According to MACE-MPA-0 (machine-learned potential), the Y-Co-Sn compound Y4Co2Sn5 (C2/m) has a volume per atom of 24 Å3/atom.
At the PET-OMat-S (machine-learned potential) level, Mn4GeC2As (P-6m2) shows a volume per atom of 11 Å3/atom.
According to MACE-MPA-0 (machine-learned potential), Ni7Ge2Si2 (P3m1) (under an applied pressure of 3 GPa) has a volume per atom of 12 Å3/atom.
At the SCAN level, Si3As4 (P-43m) shows a volume per atom of 21 Å3/atom.
At the DFT-r2SCAN level, Al5N3As2 (I4/mmm) shows a volume per atom of 13 Å3/atom.
In the lab, unstrained CsYHgSe3 (Cmcm) shows a volume of 30.65 Å³/atom (153 K, diffraction). According to PET-OMAD-S+D3(BJ) (machine-learned potential), the cesium yttrium mercury selenide CsYHgSe3 (Cmcm) (+0.75% strain applied along the [010] axis) has a volume per atom of 28 Å3/atom.
According to DFT-r2SCAN, Hf2Zr5C3N4 (R3m) (at 12 GPa) has a volume per atom of 12 Å3/atom.
At the DFT-r2SCAN level, the tungsten aluminum nitride W3AlN4 (Fmm2) shows a volume per atom of 10 Å3/atom.